Simulation summary

compound  space group  case  functional  remark  result  measured
Sn2GeSeTe2  P3m1, No. 156  neutral interstitial O, relative to the pure elements, supercell of 24 atoms  r2SCAN  -  formation energy E_f -0.83 eV  -
RbLiO  Pnma, No. 62  -  PBE  -  average volume per atom 17.8 Å^3/atom  volume 17.11 Å³/atom (diffraction)
Ca2NCl  P-3m1, No. 164  S substituting for N, substitution level 1/9  PBE  doubtful: the moment doesn't fit the electron count, so bands are partly filled on this k-mesh  net spin magnetisation per cell 0.548 Bohr magnetons; max. atomic spin moment ms 0.013 Bohr magnetons  -
In3AlGaAs5  Cm, No. 8  -  PET-OMAD-S+D3(BJ) (machine-learned potential)  -  average volume per atom 25.1 Å^3/atom  -
TlVO3  Pbcm, No. 57  N substituting for O (site 3 of 3), substitution level 1/24  PBEsol  -  ΔE_sub 4.79 eV  -
Sr2ZrTiO6  P4mm  -  MACE-MPA-0+D3(BJ) (machine-learned potential)  -  E_f -3.40 eV/atom  -
Cu (110)  -  thickness t = 8.8 Å  PBE  -  electronic DOS in a window of about ±0.2 eV centered on the Fermi energy 0.284 states/eV per atom  -
L11 PtCu (10-10)  R-3m, No. 166  thickness t = 6.3 Å  BLYP  -  work function φ 4.91 eV  -
ScNbAlGaSb2  Cm, No. 8  -  PBEsol  -  E_f -0.34 eV/atom  -
InGa5P2As4  Pm, No. 6  neutral vacancy on the As sublattice (site 1 of 4), relative to the pure elements, supercell of 24 atoms  PBEsol  -  formation energy E_f 2.53 eV  -
SnSSe  C2/m  sheet, 3 layers  r2SCAN+D3(BJ)  doubtful  average electron effective mass 0.35 mₑ  -
LiLaTiO4  P4/nmm  (100) surface, 7.5 Å film  PBE  -  ionisation energy 5.17 eV  -
W2CSi  P-6m2, No. 187  -  PET-MAD-S 1.6 (machine-learned potential)  -  lowest Γ-point phonon frequency excluding acoustic modes (imaginary reported as negative) 139.7 1/cm  -
BN  P-6m2  sheet, 3 layers  LDA  -  E_vac − E_CBM 1.76 eV  BN (cubic, F-43m): electron affinity -0.3 eV
AlB2-type YSi2  -  neutral interstitial C, periodic cell with 24 atoms  PW91  -  electronic DOS in a window of about ±0.4 eV centered on the Fermi energy 0.463 states/eV per atom  -
Hf3ZrS2Se4Te2  -  sheet  HSEsol  -  E_vac − E_CBM 4.82 eV  -
MoSiC2  P63mc, No. 186  -  PBE  -  unit-cell edge length a 3.113 angstrom; cell length c 11.18 angstrom; ρ_calc 5.237 g/cc; average nearest-neighbor distance ⟨dNN⟩ 1.937 angstrom; min. internuclear distance 1.885 angstrom  -
fluorite-type PtSn2  Fm-3m, No. 225  -  PBEsol  -  average volume per atom 22.4 Å^3/atom  volume 22.19 Å³/atom (diffraction)
IrNi3 (11-20)  R-3m, No. 166  thickness t = 7.8 Å  optB88-vdW  -  work function φ 4.52 eV  -
MnNbBr6  P-31m, No. 162  -  r2SCAN+rVV10  doubtful  electronic DOS in a window of about ±0.4 eV centered on the Fermi energy 0.165 states/eV per atom; spin polarization around the Fermi energy -90.98 %  -
ScInN2  P3m1  (11-20) surface, 7.1 Å film  r2SCAN  -  average nearest-neighbor distance ⟨dNN⟩ 2.060 angstrom; film thickness measured between the outermost atomic centers 5.420 angstrom; min. internuclear distance 2.010 angstrom  -
orthorhombic Sb2Se3  Pnma  sheet, 1 layer  PBE0@PBE  -  calculated minimum vertical band gap 2.044 eV  bulk Sb2Se3 (orthorhombic, Pnma): smallest direct gap 1.17 eV (298 K)
Sc2F3Br3  R3  sheet, 5 layers  PBE0+D3(BJ)  doubtful: the step to a band edge, which was taken from another method's bands, may not hold here  E_vac − E_CBM 2.04 eV  -
Pd2TeSe2S  -  2D slab  PET-OMAD-S (machine-learned potential)  -  mixing energy relative to isostructural Pd2TeSe3 and Pd2TeS3 sheets 6.272 meV atom⁻¹  -